## Ca2Nb2O7 [Fd-3m], +0.5% biaxial strain in the (110) plane
MACE-MPA-0+D3(BJ) (machine-learned potential) results
volume: 13.4 Å³ per atom
experimental value: unstrained Ca2Nb2O7 (Fd-3m): volume = 12.56 Å³/atom (diffraction)

## CdS₄TeZn₄ [No. 160], -1% isotropic strain within the (0001) plane
Stillinger-Weber (force field) results
volume: 22.4 Å³ per atom

## fluorite HfO₂
DFT (PBE) results
volume: 10.9 Å³ per atom
experimental value: volume = 11.15 Å³/atom (diffraction)

## NbP [I41md], -1.6% biaxial strain in the (100) plane
DFT (PBEsol) results
volume: 15.3 Å³ per atom

## S₂V [No. 164]
DFT-LDA results
volume: 15.5 Å³ per atom

## Al₂Ga₅O₁₂Sc [No. 146]
MACE-MPA-0 (machine-learned potential) results
volume: 9.9 Å³ per atom

## Mg₃Se₅Zn₂ [No. 139]
MACE-MPA-0+D3(BJ) (machine-learned potential) results
volume: 19.3 Å³ per atom

## Fe₄MnNi₂ [No. 166]
DFT (PBE) results
volume: 11.6 Å³ per atom